Simulation summary

Formula, Symmetry, System, Method, Remark, Result, observed
inverse spinel Mg2TiO4, "Imma, no. 74", "neutral V_O defect (next to 3 Mg and 1 Ti), 28-atom cell, from the pure elements", SCAN, doubtful: it includes the strain energy of another functional's geometry, formation energy 6.7 eV, -
Ti3Co3SiGe2, "P-6, no. 174", -, LDA (VWN), doubtful: it includes the strain energy of another functional's geometry, energy of mixing from TiCoGe and TiCoSi in the P-62m structure 4.480 meV/atom, -
ZrSi3O8, Cmmm, "(010) surface, 9.5 Å film", SevenNet-l3i5+D3(BJ) (machine-learned potential), -, surface energy 1.3 J/m², -
GeSi2N4, "P21/m, no. 11", -, rev-vdW-DF2, -, hole mass (harmonic mean over directions) 1.090 m_e, -
HfNi2Si2, "I4/mmm, no. 139", "Ga_Si defect, under -1.6% of biaxial strain in the (001) plane, 25% Ga", GGA-PBE, -, density of states within about 0.4 eV of the Fermi level 0.624 states/eV per atom, -
TiNbAlC, P-3m1, -, GGA-PBE, -, density of states within about 0.4 eV of the Fermi level 0.351 states/eV per atom, -
NiPt, R-3m, "(10-10) surface, 3.9 Å film", GGA-PBE, -, density of states within about 0.2 eV of the Fermi level 1.786 states/eV per atom; spin polarisation near the Fermi level -60.19 %; largest spin moment on one atom 1.001 μB, -
CuO, "P42/mmc, no. 131", "H_O defect, 1 in 16", WC, doubtful: it includes the strain energy of another functional's geometry, substitution energy 1.8 eV, -
NiAl5, "P2/m, no. 10", "neutral Ni_Al defect (next to 10 Al and 2 Ni), 36-atom cell, Al-rich", r²SCAN, -, formation energy 0.0 eV, -
Hf2ZrSnO8, "Pmmm, no. 47", "La_Hf defect (site 1 of 2), 1 in 4", GGA-PBEsol, -, substitution energy 4.0 eV, -
Pb2STe, "R-3m, no. 166", -, DFT-LDA, -, calculated smallest direct gap 0.466 eV, -
1T-PtSSe, -, "atomically thin sheet, 3 layers", DFT-LDA, doubtful, density of states within about 0.2 eV of the Fermi level 0.155 states/eV per atom, -
Li2Ag2SO, "Immm, no. 71", -, GGA-PBE, -, mean distance from S to its 6 nearest neighbours 2.457 Å, -
alpha-GeSe, "Pnma, no. 62", "atomically thin sheet, 3 layers", HSE06@PBE, -, ionization potential 5.0 eV, "GeSe (orthorhombic layered, Pnma): ionisation energy = 5.48 eV (XPS)"
GaSe, -, "I substituting for Se in a sheet, 1 in 18", DFT-LDA, doubtful: it includes the strain energy of another functional's geometry, substitution energy 1.4 eV, -
ScF3, Pm-3m, -, GGA-PBE, -, static dielectric constant 9, -
BiTeI, P3m1, "neutral I-on-Te antisite, 27-atom cell", HSE, doubtful, net spin moment of the cell 1 μB, -
columbite TiO2(0 0 1) slab, -, 4.9 Å film, PBE+U, -, electron affinity 4.2 eV, "TiO2 (rutile, P42/mnm): electron affinity = 4 eV (single crystal, derived from Au barrier height, assuming effective mass 9 m0, Au Schottky barrier)"
Ti2N2ClBr, R3m, "neutral N-on-Cl antisite, 24-atom cell, from the pure elements", PBE+D3(BJ), -, formation energy 5.3 eV, -
Hf6Te5SeS6, -, atomically thin sheet, HSEsol, -, electron affinity 4.8 eV, -
BiSbTeSe2, "R3m, no. 160", -, PET-OMat-S+D3(BJ) (machine-learned potential), -, shear modulus (Hill average) 17.07 GPa; Young's modulus (Hill average) 43.73 GPa; elastic constant C11 73.83 GPa; elastic constant C12 25.74 GPa; elastic constant C13 25.05 GPa; elastic constant C33 30.95 GPa, -
MgSn5O6, "Pmm2, no. 25", -, r2SCAN+D3(BJ), doubtful: the gap is so narrow that the bands may be inverted, hole mass (harmonic mean over directions) 0.781 m_e, -
Hf2Zr2Te4Se3S, -, atomically thin sheet, GGA-PBE, -, energy of mixing from Hf2Zr2Se3S5 and Hf2Zr2Te5Se3 as such sheets 3.565 meV/atom, -
WC(10-10) slab, "P63/mmc, no. 194", 12.6 Å film, GGA-PBE, -, density of states within about 0.2 eV of the Fermi level 0.321 states/eV per atom, -
Rh2NiPtPb8, "P422, no. 89", -, GGA-PBE, -, bulk modulus 75 GPa, -
KMgAs, "P63mc, no. 186", "Ag_Mg defect, 1 in 8", GGA-PBEsol, -, lattice constant a 4.451 Å; lattice constant c 11.23 Å; mean distance from the doped site to its 3 nearest neighbours 2.568 Å; change in volume per atom -0.781 %, -
RhCo, -, "thin film exposing the (100) face, about 8 Å thick ({0001} on the underlying hexagonal axes), with Ni for the outermost Co", r²SCAN, doubtful, work function 4.9 eV, -
NiCuAl(1 1 0) slab, "I4mm, no. 107", 8.2 Å film, MACE-MPA-0 (machine-learned potential), -, surface energy 1.4 J/m², -
AlCu, P-6m2, -, r²SCAN, -, density of states within about 0.2 eV of the Fermi level 0.220 states/eV per atom; mean Fermi velocity 8.500 10⁵ m/s, -
SnGeO4, "I41md, no. 109", -, GGA-PBEsol, -, density 6.538 g/cm³; mean distance to the nearest neighbour 1.918 Å; lattice constant a 6.520 Å; lattice constant c 6.102 Å; mean distance from Sn to its 6 nearest neighbours 2.042 Å; mean distance from Ge to its 6 nearest neighbours 1.932 Å, -
LaYO3(11-20) slab, "P3m1, no. 156", 7.6 Å film, PBE0@PBE, -, electron affinity 0.8 eV, -
GeS2, "P3221, no. 154", -, GGA-PBE, -, volume 24 Å³ per atom, GeS2 (I-42d): volume = 22.88 Å³/atom (diffraction)